| Compound | Space group | Case | Theory | Volume [Å³ per atom] | lab value |
|---|---|---|---|---|---|
| CuLaGe | No. 187 | - | DFT (LDA) | 20.7 | - |
| AlAgS<sub>2</sub> | No. 156 | ε<sub>biax</sub> = +1.5% in the (11-20) plane | PET-OMAD-S (machine-learned potential) | 18.2 | unstrained AlAgS2 (P3m1): volume 18.14 Å³/atom (diffraction) |